1. orthorhombic PdTi martensite, -3.6% [100] uniaxial strain: SevenNet-l3i5 (machine-learned potential) energy relative to the unstrained cell 6.574 meV/atom, uniaxial stress, positive in tension -3.603 GPa
2. Ta3Al2S6 in R32: PET-MAD-S 1.6 (machine-learned potential) formation energy -0.96 eV/atom
3. Zn₃STe₂ in #24: r²SCAN formation energy -0.47 eV/atom
4. In4N2PAs in Pmm2, at 4.5 GPa: HSE06 calculated band gap 0.00 eV
5. Sc2CF2 in R-3m: LDA volume 12.3 Å³/atom
6. tin sulfide (SnS₂) in #14: HSE06+D3 volume 29.3 Å³/atom
7. FePdPtAu5 in Pmm2: PET-OMat-S (machine-learned potential) (remark: not the ground state) lowest optical phonon at the zone centre (negative if imaginary) 54.20 cm⁻¹
8. NbCrIr₆ intermetallic in #123: r²SCAN reflectance at 589 nm 61.40 %, refractive index at 589 nm 4.890, extinction coefficient at 589 nm 3.998, refractive index at 193 nm 1.029, extinction coefficient at 193 nm 2.333
9. Fe₂Ir₂Pd₃ intermetallic in #160: MACE-MPA-0 (machine-learned potential) volume 14.3 Å³/atom
10. cesium manganese iron chloride (CsMnFeCl₆) in #162: WC (remark: doubtful: it includes the strain energy of another functional's geometry) formation energy -1.30 eV/atom
11. In2CS in I-42d: LDA formation energy 0.11 eV/atom
12. cesium palladium mercury chloride (Cs₂PdHg₂Cl₈) in #12: r²SCAN (remark: doubtful) hole mass (harmonic mean over directions) 3.298 m_e
13. molybdenum selenide (MoSe₂) in #11, (001) in-plane biaxial strain of -2.4%: r²SCAN+D3(BJ) (remark: doubtful: the average over energy may be far from the value at the Fermi level itself, and can even change the other way) density of states within about 0.2 eV of the Fermi level 0.187 states/eV per atom
14. ordered MoS₀.₅Se₁.₅ in #11: PET-OMAD-S+D3(BJ) (machine-learned potential) volume 18.1 Å³/atom
15. barium mercury germanide (Ba₃Hg₄Ge₂) in #12: r²SCAN density of states within about 0.2 eV of the Fermi level 0.416 states/eV per atom
16. Pb2AsP in Amm2: PET-MAD-S 1.6 (machine-learned potential) (remark: without LO-TO splitting) highest zone-center phonon 227 cm-1
17. copper sulfide (Cu₄S₃) in #141: PBEsol+DMFT largest lasting moment of a d shell in the paramagnet 0.022 μB, largest instantaneous moment of a d shell 0.354 μB, mass enhancement of the quasiparticles 1.002
18. lanthanum zirconium oxide (La₂Zr₂O₇) in #12, (001) in-plane biaxial strain of -3%: PBEsol (remark: doubtful) hole mass (harmonic mean over directions) 1.575 m_e
19. Al₂In₂NAs₃ in #115: HSE06 calculated band gap 0.50 eV
20. ZrAuAl intermetallic in #62: PET-MAD-S 1.6 (machine-learned potential) volume 18.3 Å³/atom
21. iron sulfide (Fe₃S₄) in #166, same cell size and shape as Bi₃S₄: rVV10+SOC density of states within about 0.2 eV of the Fermi level 0.838 states/eV per atom, largest spin moment on one atom 2.653 μB, largest orbital moment on one atom, in size 0.071 μB [expt.: unstrained Fe3S4 (Fd-3m): ordered moment = 3 μB (for Fe, 10 K, neutron powder diffraction)]
22. Ni2SiO4 in Fd-3m: PET-OMat-S (machine-learned potential) volume 9.6 Å³/atom [expt.: volume = 9.30 Å³/atom (296 K, diffraction)]
23. Ti in #166, +0.8% [11̄00] uniaxial strain: MEAM (force field) energy relative to the unstrained cell 0.433 meV/atom, uniaxial stress, positive in tension 0.985 GPa
24. Au₂GeS₃ in #44: HSE06 density of states within about 0.2 eV of the Fermi level 0.094 states/eV per atom